Calculated properties

When neodymium oxide chloride [P4/nmm] is calculated with DFT-PBEsol, the average volume per atom is 17 A^3/atom. As measured, it has a volume of 18.25 Å³/atom (diffraction).